First-principles data

orthorhombic NdTe$_3$ (Cmcm); rev-vdW-DF2; mean atomic volume: 31.2 Å³ per atom [expt.: NdTe3 (Ama2): volume = 30.64 Å³/atom (diffraction)]